Computed values

TlGeBrI2 [Cm], on the lattice of CsGeBrI2 / PBE / computed band gap Eg: 1.4 eV
ZrTi [P3̄m1] / optB86b-vdW / volume per atom: 20 Å³/atom
AuFeV₂O₇ [C2], (001) biaxial strain, ε = +1.5% / PBE / volume per atom: 14 Å³/atom
CoFe [Cmmm] / PBE / volume per atom: 11 Å³/atom [experimental value: CoFe (Pm-3m): volume 11.66 Å³/atom (diffraction)]
BeS₂ [Cccm], (001) biaxial strain, ε = +4.5% / PET-OMat-S (machine-learned potential) / total energy per atom referenced to zero strain: 27.61 meV per atom / average in-plane stress (tensile positive): 4.250 GPa
normal spinel Mg2SnO4 [Fd-3m], at 5 GPa / PBEsol / volume per atom: 11 Å³/atom
K5AgS3 [P-62m], +1.5% biaxial strain in the (0001) plane, other dimensions held / PET-OMat-S (machine-learned potential) / total energy per atom referenced to zero strain: 2.468 meV per atom / average in-plane stress (tensile positive): 0.752 GPa
Zr3TiO8 [Amm2], at 8 GPa / LDA / electron effective mass m*: 1.16 m0
Pb₂ZrTiO₆ [P4/mmm] / SevenNet-l3i5 (machine-learned potential) / lowest optical phonon frequency at Γ (imaginary shown as negative): -291.6 cm-1
MgCd₃Te₄ [Cm], ε_biax = +2.4% in the (010) plane, all other strains zero / PBEsol / avg. NN distance rNN: 2.836 Å / shortest Cd–X distance (X in the first shell): 2.839 Å / largest Cd–ligand distance in the first coordination shell: 2.859 Å
La₂ScAlO₆ [R3̄], (0001) biaxial strain, ε = -0.8% / SevenNet-0 (machine-learned potential) / total energy per atom referenced to zero strain: 1.630 meV per atom / average in-plane stress (tensile positive): -2.658 GPa
cubic perovskite PbSnO3 [Pm-3m], at 7.5 GPa / HSE06 / computed lowest direct band-gap energy E_dir: 4.155 eV [experimental value: PbSnO3 (Fd-3m) at ambient pressure: band gap 2.8 eV (powder, UV-vis diffuse reflectance)]
Ba₂ZrPbO₆ [P4/mmm] / HSE06 / computed lowest direct band-gap energy E_dir: 2.796 eV
Na₂CuO₂ [Immm] / PBE / electronic DOS in a window of about ±0.2 eV centered on the Fermi energy: 0.141 states/eV per atom / spin polarization P close to the Fermi level: -1.06 % / largest atomic spin magnetic moment: 0.512 Bohr magnetons
MgSc2HfO6 [Imm2] / LAK / computed lowest direct band-gap energy E_dir: 3.720 eV
InGa₂Sb₂As [P3m1], P = 6 GPa / PBE0@PBE / computed lowest direct band-gap energy E_dir: 1.586 eV